Crystal, Symmetry, System, Functional, Remark, Result, observed
TiRu2Al5, Cm, -, AM05, -, "near-Fermi-level density of states (DOS, window half-width ≈ 0.2 eV) 0.599 states/eV per atom", -
TiRu2Ni, P4/mmm, at the lattice parameters of WRu2Ni, DFT (LDA), -, magnetization M 0.00 μB per atom, -
BaSrCl4, P4/mmm, -, PET-MAD-S 1.6 (machine-learned potential), -, E_f -2.92 eV atom⁻¹, -
Ti5MoFe6, Immm, -, SevenNet-l3i5 (machine-learned potential), -, G_H 46.79 GPa; modulus of elasticity (Hill average) 129.4 GPa; ν_VRH 0.383; polycrystalline longitudinal sound velocity 5.860 km s⁻¹; v_t (polycrystal) 2.556 km s⁻¹; θ_D from elastic constants 365.9 K, -
CsCoCl3, P63/mmc, +0.75% biaxial strain in the (0001) plane, HSE03, -, theoretical bandgap energy 2.91 eV, -
UPdAs2, P4/nmm, -, DFT-PBEsol, -, elastic constant C13 84.65 GPa; elastic constant C33 192.1 GPa; elastic constant C44 66.08 GPa; maximum spin magnetic moment on a single atom 1.214 Bohr magnetons; ν_VRH 0.293; polycrystalline longitudinal sound velocity 4.377 km s⁻¹, "ordered moment = 1.69 μB (for U, 8.7 K, neutron diffraction)"
Li2WF6, P-31m, P-31m atomic arrangement with 33% mixed pairs, PET-MAD-S 1.6 (machine-learned potential), -, V/N 10.5 Å³ per atom, -
Ti3MoCu3, R3m, under 3 GPa, DFT-PBEsol, -, V/N 14.0 Å³ per atom, -
NaLiAuF6, P-31c, at the lattice parameters of NaLiCuF6, OFR2, "doubtful: the average over energy may be far from the value at the Fermi level itself, and can even change the other way", "near-Fermi-level density of states (DOS, window half-width ≈ 0.4 eV) 0.607 states/eV per atom", -
CaAu4P2, Cmmm, -, DFT-PBEsol, -, "near-Fermi-level density of states (DOS, window half-width ≈ 0.2 eV) 0.223 states/eV per atom", -
MnRhNiIn, Pmmm, -, DFT-PBEsol, -, "near-Fermi-level density of states (DOS, window half-width ≈ 0.2 eV) 0.405 states/eV per atom; average Fermi velocity 4.432 10⁵ m/s; spin polarization around the Fermi energy -6.43 %; maximum spin magnetic moment on a single atom 3.682 Bohr magnetons; E_MAE (easy axis > 0) -0.087 meV atom⁻¹; magnetocrystalline anisotropy constant K (K > 0 for an easy axis) -0.978 MJ/m³", -
Cd4MgHgSe4Te2, Pmm2, at 1.5 GPa, DFT-HSE06, -, V/N 29.8 Å³ per atom, -
La2CoO4, Cmce, no spin, TM, doubtful: it includes the strain energy of another functional's geometry, energy difference ΔE relative to the calculation started from ferromagnetic (FM) order 341.9 meV per Co atom, -
CaSbS3, R-3, -, HSE06+D3(BJ), -, theoretical bandgap energy 2.53 eV, -
La3RhSe2, I4/mmm, -, HSEsol+SOC, -, theoretical bandgap energy 0.00 eV, -
NbCrF6, P4/mmm, -, DFT-r2SCAN, -, E_f -3.02 eV atom⁻¹, -
YPdGeSi, Cmcm, at the lattice parameters of YNiGeSi, DFT-r2SCAN, -, "near-Fermi-level density of states (DOS, window half-width ≈ 0.2 eV) 0.300 states/eV per atom", -
Ti4V2Ge5, Ibam, -, DFT-r2SCAN, -, V/N 15.1 Å³ per atom, -
chalcopyrite AgGaS2, I-42d, +0.8% (110) biaxial strain, DFT-r2SCAN, -, V/N 21.7 Å³ per atom, unstrained AgGaS2 (I-42d): volume = 21.30 Å³/atom (diffraction)
Li2O, Fm-3m, -, DFT (LDA), -, G_H 73.52 GPa; modulus of elasticity (Hill average) 171.6 GPa; elastic constant C11 215.2 GPa; elastic constant C12 21.17 GPa; elastic constant C44 61.00 GPa, "Young's modulus = 140 GPa (ceramic), C11 = 202 GPa (300 K, inelastic neutron scattering), C12 = 21.5 GPa (300 K, inelastic neutron scattering), C44 = 59 GPa (300 K, inelastic neutron scattering)"
MgZrNi2Sb2, R3m, -, revTPSS, doubtful: it includes the strain energy of another functional's geometry, E_f -0.61 eV atom⁻¹, -
InGa3Al4As8, C2, at 4.5 GPa, revTPSS, -, theoretical bandgap energy 1.10 eV, -
O, Cmcm, -, DSH, -, theoretical smallest direct gap 2.991 eV; median optical excitation energy 4.313 eV, -
Rh3IrAl4, P4/mmm, -, vdW-DF-C09, -, "near-Fermi-level density of states (DOS, window half-width ≈ 0.2 eV) 0.308 states/eV per atom", -
C2H5N3S3, Cc, -, r2SCAN+D3(BJ), -, average electron effective mass 4.71 m₀, -
Nb2MoGe2, P4/mbm, -, DFT-HSE06, -, theoretical bandgap energy 0.00 eV, -
MgNb2S4, Imm2, under 4 GPa, SG4, -, K_0 113 GPa, -
YCu2AlGe, I4mm, under 5 GPa, SevenNet-0 (machine-learned potential), -, V/N 16.2 Å³ per atom, -
TaW4Mo4, I4/mmm, -, DFT-r2SCAN, -, elastic constant C33 513.1 GPa; elastic constant C44 122.2 GPa; ν_VRH 0.292; polycrystalline longitudinal sound velocity 5.603 km s⁻¹; v_t (polycrystal) 3.036 km s⁻¹; θ_D from elastic constants 400.5 K, -
La2TaN3O, Immm, -, DFT (LDA), -, V/N 14.3 Å³ per atom, -
Fe4CoPd2Ni, I4/mmm, +2.4% biaxial strain in the (001) plane, DFT-HSE06, -, magnetization M 2.00 μB per atom, -
Sr2MgPb3, Cm, -, DFT-PBEsol, -, E_f -0.43 eV atom⁻¹, -